Simulation summary

rev-vdW-DF2 predicts that a (11-20) slab of indium selenide In3Se [R-3m, No. 166] (9.8 Å film) has a DOS within ~0.2 eV of E_F of 0.422 states/eV per atom. PBEsol gives lithium substituting for zinc in calcium zinc silicide CaZnSi [P6_3/mmc, No. 194] (1 in 8) an energy of substitution of 0.45 eV. SCAN+rVV10 predicts that Ag2Hg6BiSbO12 [R-3, No. 148] has a ΔH_f of -0.62 eV/atom. HSE06 gives Rb3CoH6 [Fm-3m] a calculated minimum direct band gap of 4.441 eV. PBEsol predicts that a (0001) slab of Pt-Ni-Cu compound Pt2NiCu9 [P-3m1, No. 164] (18.8 Å film) has a specific surface energy of 1.63 J/m². DD-PBE0 predicts that Ta substituting for Zr in Ba2ZrTiO6 [P4mm] (1 in 4) has a calculated E_gap (HOMO-LUMO) of 0.000 eV. rVV10 gives U4ReOsAl6 [P-3m1] a cell volume per atom of 18.7 Å³ per atom. rev-vdW-DF2 predicts that bismuth substituting for tin (site 1 of 2) in hafnium tin selenide HfSn4Se10 [P-3m1, No. 164] (25% Bi) has a calculated E_gap (HOMO-LUMO) of 0.000 eV. HSE06 gives the zirconium nitride Zr4N3 [C2/m, No. 12] a DOS within ~0.4 eV of E_F of 0.312 states/eV per atom. r2SCAN gives a (10-10) slab of vanadium molybdenum phosphide VMoP2 [P-3m1, No. 164] (10.9 Å film) a specific surface energy of 1.73 J/m². HISS predicts that niobium substituting for hafnium (5-fold site) in Hf3S4Te2 [C2/m, No. 12] (1 in 9) has a DOS within ~0.4 eV of E_F of 0.167 states/eV per atom. HSE06 predicts that alpha-AgGaO2 has a calculated widest DOS gap near the Fermi level E_F of 2.029 eV and a calculated E_gap (HOMO-LUMO) of 2.029 eV. When it is measured, the optical gap is 2.4 eV (powder, optical onset). HSE06 gives a (11-20) slab of magnesium beryllium zinc telluride MgBeZn2Te4 [P3m1, No. 156] (10.6 Å film) a calculated minimum direct band gap of 3.012 eV. PBEsol gives neutral potassium on the thallium site in potassium thallium chloride K2TlCl3 [Immm, No. 71] (30-atom cell, from the pure elements) an E_f of -2.04 eV. r2SCAN gives Ba4Sn3GeO12 [P1] (remark: doubtful: the cell and its end members may not have kept one structure) a ΔH_mix relative to BaGeO3 (P212121) and BaSnO3 (P212121) of 12.27 meV per atom. HISS predicts that the Pd-Au compound Pd3Au7 [C2/m, No. 12] has a DOS within ~0.4 eV of E_F of 0.230 states/eV per atom. HSE06 predicts that the neutral zirconium vacancy (site 1 of 3) in Zr-Ru compound Zr5Ru [P4/mmm, No. 123] (24-atom cell) (remark: doubtful: the average over energy may be far from the value at the Fermi level itself, and can even change the other way) has a DOS within ~0.4 eV of E_F of 0.884 states/eV per atom. MACE-MPA-0 (machine-learned potential) gives the neutral potassium vacancy in potassium palladium hydride KPdH [Cmcm, No. 63] (36-atom cell, from the pure elements) an E_f of 1.64 eV. LDA gives a (110) slab of gold tin indium selenide AuSnInSe3 [Cmcm, No. 63] (11.5 Å film) an ionization energy of 5.41 eV. r2SCAN+D3(BJ) predicts that the Mg-Ti-Zn compound MgTiZn2 [Fm-3m, No. 225] has a cell volume per atom of 15.5 Å³ per atom. LDA gives a (100) slab of Ir-Ni compound IrNi4 [I4/m, No. 87] (8.4 Å film) (remark: doubtful: it includes the strain energy of another functional's geometry) a specific surface energy of 3.50 J/m². vdW-DF2 predicts that neutral indium on the arsenic site (site 7 of 7) in ordered In0.875Al0.125P0.125As0.875 [Pmm2, No. 25] (32-atom cell) (remark: doubtful) has a total magnetization of the cell of 0.373 μ_B and a maximum local spin moment of 0.055 μ_B. LDA gives rubidium substituting for cesium in Cs2PtF4Cl2 [I4/mmm, No. 139] (1 in 8) (remark: doubtful: it includes the strain energy of another functional's geometry) an energy of substitution of 0.15 eV. PBEsol gives Al substituting for Ge in YMnGeO5 [P-1] (1 in 4) a total magnetization of the cell of 1 μ_B and a maximum local spin moment of 3.143 μ_B. mBJ predicts that vanadium substituting for zirconium in barium zirconium palladium oxide Ba2ZrPdO6 [Fm-3m, No. 225] (1 in 4) (remark: doubtful: the moment doesn't fit the electron count, so bands are partly filled on this k-mesh) has a total magnetization of the cell of 0.764 μ_B and a maximum local spin moment of 0.246 μ_B. mTASK predicts that Bi substituting for Mn in Li2MnSiO4 [Pmn21] (1 in 4) has a total magnetization of the cell of 16.01 μ_B and a maximum local spin moment of 4.633 μ_B. r2SCAN gives MnCo2Sn3 [Cmmm] a net spin moment of 0.75 μB per atom. rMS-RPBEl gives a (110) slab of Nb-Pd-Zn compound NbPdZn2 [P4/mmm, No. 123] (4.1 Å film) (remark: doubtful: it includes the strain energy of another functional's geometry) a specific surface energy of 1.52 J/m². vdW-DF3-opt1 gives 1T-PdS2 a DOS within ~0.4 eV of E_F of 0.340 states/eV per atom. r2SCAN+D3(BJ) predicts that bismuth substituting for tellurium in ordered In0.5Ga0.5S0.5Te0.5 [P-6m2, No. 187] (1 in 8) has a lattice constant a of 3.922 angstrom, a lattice parameter c of 16.95 angstrom, an average of the 3 shortest interatomic distances from the doping site of 2.892 angstrom and a ΔV/V (per-atom volumes) of -0.307 %. SevenNet-l3i5 (machine-learned potential) predicts that the tantalum iron cobalt arsenide TaFeCo2As2 [Pmc2_1, No. 26] has a ΔH_f of -0.29 eV/atom. TASK predicts that gold substituting for titanium in tausonite (SrTiO3) (12.5% Au) (remark: doubtful: the cell's symmetry or starting geometry may have kept it from a lower structure) has a calculated widest DOS gap near the Fermi level E_F of 0.789 eV and a calculated E_gap (HOMO-LUMO) of 0.000 eV. Experimentally, undoped SrTiO3 (cubic perovskite, Pm-3m) has a band gap of 3.2 eV.